Computed values

When AgCd intermetallic [Pm-3m] (-1.2% uniaxial strain along [111]) is calculated with DFT-PBEsol, the DOS within ~0.2 eV of E_F is 0.245 states/eV per atom, the Fermi-surface average of v_F is 15.57 10⁵ m/s, the orientationally averaged unscreened plasma frequency is 9.222 eV, the intraband plasma energy for polarisation parallel to the basal plane is 9.187 eV, the Drude plasma energy ħω_p along the c axis is 9.291 eV and the directionally averaged resistivity–mean free path product is 8.925 10⁻¹⁶ Ω m².

When CsCl-type OsHf is calculated with DFT (LDA), the DOS within ~0.2 eV of E_F is 0.189 states/eV per atom.

We ran DFT-PBE on CuIr intermetallic [P-3m1] (on the lattice of RuIr) and found that its DOS within ~0.2 eV of E_F is 0.940 states/eV per atom and its Fermi-surface average of v_F is 3.826 10⁵ m/s.

When AgSn intermetallic [P-3m1] is calculated with DFT-r2SCAN, the DOS within ~0.2 eV of E_F is 0.426 states/eV per atom.

We ran DFT-PBEsol on ordered AlAs0.5P0.5 [R-3m] and found that its DOS within ~0.2 eV of E_F is 0.314 states/eV per atom, its Fermi-surface average of v_F is 7.214 10⁵ m/s, its modulus of rigidity (Hill average) is 49.08 GPa, its Young's modulus E in the Hill approximation is 126.2 GPa, its C11 is 161.3 GPa and its C12 is 63.84 GPa.

We ran DFT-PBE on AlB2-type vanadium diboride and found that its DOS within ~0.2 eV of E_F is 0.417 states/eV per atom and its Fermi-surface average of v_F is 4.794 10⁵ m/s.

When body-centered cubic sodium (at 2 GPa) is calculated with LDA (VWN), the DOS within ~0.2 eV of E_F is 0.412 states/eV per atom, the Fermi-surface average of v_F is 11.16 10⁵ m/s, the orientationally averaged unscreened plasma frequency is 6.572 eV and the directionally averaged resistivity–mean free path product is 12.34 10⁻¹⁶ Ω m². When Na (bcc, Im-3m) at ambient pressure is measured, the plasma energy is 5.71 eV (optical).

When Zr2Ni intermetallic [I4/mcm] (-1.2% uniaxial strain along [100]) is calculated with DFT-PBEsol, the DOS within ~0.2 eV of E_F is 1.012 states/eV per atom, the orientationally averaged unscreened plasma frequency is 3.381 eV, the directionally averaged resistivity–mean free path product is 12.41 10⁻¹⁶ Ω m², the strain energy per atom is 0.622 meV/atom and the tension-positive uniaxial stress is -0.984 GPa.

When rhombohedral antimony [R-3m] (+2% biaxial strain in the (0001) plane) is calculated with DFT-r2SCAN (remark: doubtful), the DOS within ~0.2 eV of E_F is 0.080 states/eV per atom.

We ran SCAN on ZrC2 [P6/mmm] and found that its DOS within ~0.2 eV of E_F is 0.291 states/eV per atom and its Fermi-surface average of v_F is 8.647 10⁵ m/s.

We ran DFT-PBEsol on CsCl-type RuTi (+1% biaxial strain in the (001) plane) and found that its DOS within ~0.2 eV of E_F is 0.268 states/eV per atom, its Fermi-surface average of v_F is 6.504 10⁵ m/s, its orientationally averaged unscreened plasma frequency is 4.873 eV, its intraband plasma energy for polarisation parallel to the basal plane is 4.857 eV, its Drude plasma energy ħω_p along the c axis is 4.906 eV and its directionally averaged resistivity–mean free path product is 14.87 10⁻¹⁶ Ω m².

We ran DFT-r2SCAN on ZnGa2 intermetallic [Fm-3m] and found that its DOS within ~0.2 eV of E_F is 0.318 states/eV per atom, its orientationally averaged unscreened plasma frequency is 9.227 eV and its directionally averaged resistivity–mean free path product is 8.090 10⁻¹⁶ Ω m².

We ran WC on lutetium dihydride (LuH2) [Fm-3m] (on the lattice of ScH2) and found that its DOS within ~0.2 eV of E_F is 0.174 states/eV per atom and its Fermi-surface average of v_F is 7.557 10⁵ m/s.

When platinum (Pt) is calculated with DFT-PBEsol, the DOS within ~0.2 eV of E_F is 1.756 states/eV per atom, the Fermi-surface average of v_F is 4.396 10⁵ m/s, the modulus of rigidity (Hill average) is 66.43 GPa, the Young's modulus E in the Hill approximation is 185.3 GPa, the C11 is 363.9 GPa and the C12 is 257.3 GPa. Measurements on it find a shear modulus of 63.12 GPa (298 K, quasi-isotropic), a Young's modulus of 170 GPa (fcc, 293 K), a C11 of 346.7 GPa (cubic, single crystal) and a C12 of 245.8 GPa (single crystal, 300 K, inelastic X-ray scattering).

When TiAl2 intermetallic [I4/mmm] is calculated with DFT-PBEsol, the DOS within ~0.2 eV of E_F is 0.511 states/eV per atom, the Fermi-surface average of v_F is 4.479 10⁵ m/s, the orientationally averaged unscreened plasma frequency is 4.703 eV, the intraband plasma energy for polarisation parallel to the basal plane is 4.871 eV, the Drude plasma energy ħω_p along the c axis is 4.347 eV and the directionally averaged resistivity–mean free path product is 12.74 10⁻¹⁶ Ω m².

When rock-salt YSe [Fm-3m] is calculated with DFT-r2SCAN, the DOS within ~0.2 eV of E_F is 0.489 states/eV per atom, the Fermi-surface average of v_F is 8.621 10⁵ m/s, the orientationally averaged unscreened plasma frequency is 6.472 eV and the directionally averaged resistivity–mean free path product is 10.69 10⁻¹⁶ Ω m².